ScSmSi [No. 139] was studied in DFT (r2SCAN), where its V/N equals 23.8 Å³/atom. As measured, ScSmSi (I4/mmm) has a volume of 23.48 Å³/atom (diffraction).
Within r2SCAN+rVV10, TaCu2TlS4 [No. 40] is found to have a V/N of 22.6 Å³/atom. In experiments on TaCu2TlS4 (Ama2), the volume is 23.07 Å³/atom (diffraction).
TaTiN [No. 156] was studied in DFT (PBEsol), where its V/N equals 12.6 Å³/atom.
FeCuO3 [No. 148] was studied in r2SCAN+U, where its V/N equals 9.8 Å³/atom.